DFT results

PBEsol predicts that Ag2CaSnS4 (space group #121) has a mean electron mass of 0.20 m_e. PBEsol gives chalcopyrite CuInSe2 (space group I-42d) (at 2 GPa) a calculated band gap of 0.00 eV. In the lab, CuInSe2 (chalcopyrite, I-42d) at ambient pressure shows a band gap of 1.04 eV (single crystal, 300 K, spectroscopic ellipsometry). optB88-vdW gives TiMo5Al2C4 (space group P3m1) (on the lattice of TiNb5Al2C4) a density of states within about 0.4 eV of the Fermi level of 0.733 states/eV per atom. PBEsol gives Sn4Ge2SeTe5 (space group P3m1) a lattice constant a of 4.306 Å, a lattice constant c of 21.36 Å, a density of 6.472 g/cm³ and a mean distance to the nearest neighbour of 2.973 Å. LDA gives InAlTe3 (space group #36) a hole mass (harmonic mean over directions) of 0.391 m_e, a shear modulus (Hill average) of 9.00 GPa, a Young's modulus (Hill average) of 24.53 GPa and a Poisson's ratio (Hill average) of 0.363. AM05 gives Hf3In2Al (space group #123) a volume of 19.9 Å³/atom. PBEsol gives VPd3 (space group Pm-3m) (+0.75% uniaxial strain along [111]) (remark: not the ground state) a volume of 14.2 Å³/atom. Experimentally, unstrained VPd3 (I4/mmm) has a volume of 14.34 Å³/atom (diffraction). r²SCAN gives ordered LaIn0.5Al0.5 (space group #123) a density of states within about 0.2 eV of the Fermi level of 0.428 states/eV per atom, a mean Fermi velocity of 4.085 10⁵ m/s, a Drude plasma energy (mean over directions) of 3.072 eV, a Drude plasma energy (in the basal plane) of 3.095 eV, a Drude plasma energy (along c) of 3.024 eV and a resistivity times mean free path, ρλ (mean over directions) of 33.37 10⁻¹⁶ Ω m².